Computed values

DFT-HSE06 predicts that infinite-layer SrFeO2 (space group P4/mmm) has a calculated minimum direct band gap of 2.13 eV and a ρ$_{calc}$ of 5.27 g/cm³.
DFT-r2SCAN gives Cu2MgTe2 (space group P-3m1) a cell volume per atom of 21.8 A^3/atom.
DFT-r2SCAN gives RbOsOF4 (space group P4/m) a calculated bandgap energy of 1.31 eV.
DFT-r2SCAN gives LiTlSr$_2$O$_4$ (space group I4/mmm) a ΔH$_f$ of -2.05 eV atom⁻¹.
In the lab, NaMnO2 (C2/m) shows a volume of 10.70 Å³/atom (diffraction). r2SCAN+U gives NaMnO$_2$ (space group P4/mmm) a cell volume per atom of 11.3 A^3/atom.
r2SCAN+rVV10 predicts that Li$_2$MnN$_2$ (space group Ibam) has a site magnetic moment (max.) of 1.53 μ_B and a magnetization of 0.00 T.
DFT-r2SCAN gives LiCdP$_7$ (space group P321) a ρ$_{calc}$ of 2.22 g/cm³ and a crystal binding energy relative to isolated atoms of 3.13 eV atom⁻¹.
DFT-r2SCAN predicts that Ba3CrN3 (space group P63/m) has a ΔH$_f$ of -0.94 eV atom⁻¹.